Calculations on rhombohedral AlPtTa₃Nb₃ (#146) ((0001) plane strained biaxially by +2.25%, remaining dimensions unchanged) with LAK yield a calculated energy band gap of 0.00 eV. With PBE, we obtain for trigonal Sn₂GeTe₃ (#164) (uniaxial [1-100] strain of -1.2%) (remark: doubtful: so small a gap may close between the k-points) a calculated energy band gap of 0.04 eV. Calculations on monoclinic ordered In₀.₅Ga₀.₂₅Al₀.₂₅N (#8) with HSE06@PBE yield a calculated energy band gap of 1.61 eV. Calculations on tetragonal ordered Ba₀.₅Sr₀.₅TiO₃ (#123) (strained +4.5% in shear between [110] and [001]) with PBEsol yield a calculated energy band gap of 1.63 eV. Experimentally, Ba0.5Sr0.5TiO3 (alloy, Pm-3m) has a band gap of 3.46 eV (film, optical absorption edge).